{"formula": "Pd3Sn(100) slab", "sg": "I4/mmm, tetragonal", "case": "t_film = 8.1 Å", "xc": "HSE06", "calculated energy gap [eV]": 0.0}
{"formula": "La4Y4Sc(001) slab", "sg": "I4/mmm, tetragonal", "case": "t_film = 5.1 Å", "xc": "PBEsol", "surface energy σ [J/m2]": 0.9}
{"formula": "CuAsO2", "case": "neutral Cu vacancy (V_Cu) in a sheet, 32 atoms per supercell", "xc": "TM", "remark": "doubtful", "WF [eV]": 5.1}
{"formula": "Cs2BaSn2S4(010) slab", "sg": "C2/m, monoclinic", "case": "t_film = 6.2 Å", "xc": "LDA", "remark": "doubtful: it includes the strain energy of another functional's geometry", "surface energy σ [J/m2]": 0.4}
{"formula": "MgRhPdGa", "sg": "F-43m, cubic", "case": "neutral Pd vacancy (V_Pd), 32 atoms per supercell", "xc": "optB88-vdW", "near-Fermi-level density of states (DOS, window half-width ≈ 0.4 eV) [states/eV per atom]": 0.364}
{"formula": "Ag3PS4", "sg": "Pmn21, orthorhombic", "case": "Zr incorporated on the Ag sublattice (Zr_Ag) (site 1 of 2), substitution level 1/12", "xc": "DD-PBE0", "calculated largest energy gap near the Fermi level [eV]": 0.922, "calculated E_LUMO − E_HOMO [eV]": 0.922, "cell spin magnetic moment [μB]": 1, "maximum local spin moment [μB]": 0.292, "lab value": "undoped Ag3PS4 (Pmn21): optical gap = 2.43 eV (at room temperature, by diffuse reflectance)"}
{"formula": "La2ZnPtO6", "sg": "R-3", "case": "(11-20) surface, 5.7 Å film", "xc": "PBEsol", "conduction band minimum below the vacuum level [eV]": 5.2}
{"formula": "RbHg2InTe4(010) slab", "sg": "I222, orthorhombic", "case": "t_film = 8.8 Å", "xc": "r²SCAN", "surface energy σ [J/m2]": 0.1}